Q: What does DFT-PBEsol give for Pt3CuAl2 [P4/mmm]?
A: The average DOS within approximately ±0.4 eV of the Fermi level is 0.306 states/eV per atom.

Q: What does DFT-PBEsol give for a zirconium-on-scandium substitution (site 2 of 3) in Sc8C5 [C2/m, No. 12] (1 in 16)?
A: The energy of substitution is -0.27 eV.

Q: What does r²SCAN+D3(BJ)-ATM+SOC give for a germanium-on-palladium substitution in merenskyite (PdTe2) (1 in 9) (remark: doubtful)?
A: The average DOS within approximately ±0.4 eV of the Fermi level is 0.435 states/eV per atom.

Q: What does DFT-PBEsol give for an iron-on-copper substitution in RaCuB2O5 [C2, No. 5] (1 in 6)?
A: The net spin magnetization integrated over the cell is 9 Bohr magnetons and the maximum spin magnetic moment on a single atom is 3.537 Bohr magnetons.

Q: What does DFT-PBEsol give for CdPb3SSeTe2 [Fmmm] (remark: doubtful: the cell and its end members may not have kept one structure)?
A: The mixing energy relative to Pb4SSeTe2 and Cd4SSeTe2 in the Pmmm structure is -6.913 meV/atom.

Q: What does BLYP give for the (100) surface of Mg3Rh2Zn4 [C2/m] (4.2 Å film)?
A: The average DOS within approximately ±0.2 eV of the Fermi level is 0.492 states/eV per atom.

Task: estimate the PET-MAD-S 1.6 (machine-learned potential) result for ordered Ta0.5Nb1.5Au [Imma, No. 74].
Answer: K0 148 GPa

Task: estimate the DFT-PBEsol result for O substituting for N in Co3CdN [Pm-3m] (12.5% O).
Answer: a 3.789 Å, avg. dopant–NN distance (6 neighbors) 1.935 Å and lattice volume change on a per-atom basis 0.445 %

Q: What does r²SCAN+D4 give for an iodine-on-chlorine substitution (site 2 of 2) in InClBr2 [P1, No. 1] (1 in 8) (remark: doubtful: it includes the strain energy of another functional's geometry)?
A: The energy of substitution is 0.80 eV.

Task: estimate the SG4 result for a phosphorus-on-arsenic substitution (5-fold site) in La2Pd4GeAs3 [C222, No. 21] (1 in 9).
Answer: average DOS within approximately ±0.4 eV of the Fermi level 0.434 states/eV per atom

Q: What does DFT-HSE06 give for the Cd2HgSSe2(11-20) surface [P3m1, No. 156] (6.4 Å film)?
A: The calculated minimum direct energy gap is 2.069 eV.

Q: What does DFT-PBEsol give for a neutral oxygen monovacancy (site 2 of 4) in La3CuO6 [Cmc2_1, No. 36] (40-atom cell)?
A: The calculated widest band gap in the vicinity of the Fermi level is 2.256 eV and the calculated energy gap between occupied and unoccupied states is 0.049 eV.

In the lab, W2C (P-31m) shows a = 5.184, c = 4.721 Å (ε-Fe2N type, powder, quenched from 2370-2670 K, neutron diffraction). In the lab, W2C (hexagonal) shows a density of 17.34 g/cm³ (theoretical density).
Q: What does DFT-r2SCAN give for epsilon-W2C?
A: The a is 5.226 Å, the c-axis lattice parameter is 4.745 Å, the density ρ is 16.85 g cm⁻³, the nearest-neighbor distance averaged over all atoms is 2.100 Å and the minimum interatomic distance is 2.095 Å.

Q: What does DFT-HSE06 give for a neutral zinc monovacancy (next to 2 Se and 2 Te) in Hg3Zn2Se2Te3 [Cm, No. 8] (30-atom cell)?
A: The calculated widest band gap in the vicinity of the Fermi level is 0.700 eV and the calculated energy gap between occupied and unoccupied states is 0.000 eV.

Task: estimate the r²SCAN+SOC result for the MgTaN2(101) surface [I4_1/amd, No. 141] (7.7 Å film).
Answer: E_surf 2.36 J m-2

Q: What does DFT (LDA) give for the (100) surface of Cd3Zn2S5 [C2] (17.9 Å film) (remark: doubtful: it includes the strain energy of another functional's geometry)?
A: The E_surf is 1.06 J m-2.

Task: estimate the DFT-HSE06 result for a gallium-on-lead substitution in Ca5Pb3 [P6_3/mcm, No. 193] (1 in 12).
Answer: average DOS within approximately ±0.4 eV of the Fermi level 0.427 states/eV per atom

Q: What does DFT-PBEsol give for In4GaAs2Sb3 [Imm2, No. 44]?
A: The K0 is 48 GPa.

Q: What does DFT-HSE06 give for Ta substituting for Hf in HfNi2Si2 [I4/mmm] (1 in 9)?
A: The average DOS within approximately ±0.4 eV of the Fermi level is 0.337 states/eV per atom.

Q: What does DFT-r2SCAN give for a lead-on-scandium substitution in CrB-type ScSi (1 in 14)?
A: The average DOS within approximately ±0.4 eV of the Fermi level is 0.492 states/eV per atom.

Q: What does DFT-r2SCAN give for the Ca2Pd3(100) surface [P4/mbm, No. 127] (10.5 Å film)?
A: The nearest-neighbor distance averaged over all atoms is 2.758 Å, the separation of the film's two opposite outermost atomic planes is 9.278 Å and the minimum interatomic distance is 2.636 Å.

Task: estimate the rev-vdW-DF2 result for a neutral titanium monovacancy in Ti4PdS8 [F-43m, No. 216] (52-atom cell, from the pure elements) (remark: doubtful: it includes the strain energy of another functional's geometry).
Answer: formation enthalpy 5.15 eV

Q: What does optB88-vdW give for a gold-on-platinum substitution (site 2 of 3) in Sc2Pt5Ge [Pbam, No. 55] (10% Au)?
A: The average DOS within approximately ±0.4 eV of the Fermi level is 0.472 states/eV per atom.

Task: estimate the DFT-PBEsol result for Ag3Zn3Al [P63/m] (remark: without LO-TO splitting).
Answer: highest optical phonon frequency at Γ 247 1/cm

Task: estimate the DFT-HSE06 result for the TlSe-type In0.5Ga0.5Te(100) surface [I4/mcm, No. 140] (16.5 Å film).
Answer: E_vac − E_CBM 4.80 eV

Q: What does DFT-PBEsol give for PbFe2HfO6 [Pmn21] (remark: not the ground state; doubtful)?
A: The volume is 10.9 Å³/atom.

Experimentally, undoped V2O5 (Pmmn) has a band gap of 2.17 eV.
Task: estimate the TPSSh result for an arsenic-on-vanadium substitution (5-fold site) in V2O5 [P-1, No. 2] (1 in 8).
Answer: calculated widest band gap in the vicinity of the Fermi level 2.379 eV and calculated energy gap between occupied and unoccupied states 2.379 eV

Task: estimate the DFT-r2SCAN result for the (11-20) surface of LaIrNi2 [R3m] (8.4 Å film).
Answer: nearest-neighbor distance averaged over all atoms 2.459 Å, separation of the film's two opposite outermost atomic planes 6.529 Å and minimum interatomic distance 2.379 Å

When SnO (P4/nmm) is measured, the optical gap is 4.2 eV (nanostructure, 1 layer, electron energy-loss onset).
Q: What does r²SCAN+SOC give for a free-standing 2D crystal of SnO [Pca2_1, No. 29] (2 layers)?
A: The calculated bandgap is 2.46 eV.

Q: What does HSE06+D3(BJ) give for Pb substituting for Sb in stibioclaudetite (SbAsO3) [P21/c] (1 in 8)?
A: The energy of substitution is 1.68 eV.

Q: What does WC give for a neutral zinc monovacancy in Pt9Zn2In [P4/mmm, No. 123] (24-atom cell)?
A: The average DOS within approximately ±0.4 eV of the Fermi level is 0.805 states/eV per atom.

Q: What does SOGGA give for the Hf4C3N(110) surface [P4/mmm, No. 123] (11.4 Å film)?
A: The average DOS within approximately ±0.2 eV of the Fermi level is 0.161 states/eV per atom.